Simulation summary

SevenNet-l3i5 (machine-learned potential) predicts that orthorhombic Ag3Au4 (space group #71) has an E_f of -0.05 eV atom⁻¹.

DFT (r2SCAN) predicts that cubic GaCsCl3 (space group #221) (starting from the Pm-3m structure) has an E_f of -1.57 eV atom⁻¹.

DFT (r2SCAN) predicts that Nb3Co4Ge2Si2 (space group Immm) has an E_f of -0.48 eV atom⁻¹.

BEEF-vdW predicts that trigonal MnYCsCl6 (space group #163) (remark: doubtful: it includes the strain energy of another functional's geometry) has an E_f of -2.05 eV atom⁻¹.

PET-OMAD-S (machine-learned potential) gives orthorhombic V2NbGe2Si4 (space group #42) an E_f of -0.41 eV atom⁻¹.

r2SCAN+rVV10+SOC gives orthorhombic W2ZrNbC4 (space group #74) (46% unlike-species pairs, Imma ordering) (remark: doubtful: it includes the strain energy of another functional's geometry) an E_f of -0.38 eV atom⁻¹.

DFT-LDA predicts that hexagonal silicon disulfide (SiS2) (space group #194) has an E_f of -0.29 eV atom⁻¹. Experiment gives SiS2 (Ibam) a formation enthalpy of -250 kJ/mol (298 K, thermochemical tables).

DFT-LDA gives Pb3SnO (space group Pm-3m) (remark: doubtful: it includes the strain energy of another functional's geometry) an E_f of -0.38 eV atom⁻¹.